Simulation summary

At the r2SCAN+rVV10 level, rhombohedral CsI3In (R-3) shows a theoretical min. direct gap of 0.74 eV.
According to hybrid DFT (HSE06), hexagonal AlNaO4Si (P-6) has a theoretical min. direct gap of 6.96 eV.
According to hybrid DFT (HSE06), PaOF3 (Cmcm) has a theoretical min. direct gap of 5.08 eV.
According to DFT-PBE, alpha-calcium fluoride has a theoretical min. direct gap of 7.39 eV. When it is measured, the smallest direct gap is 12.1 eV (far-UV reflectance).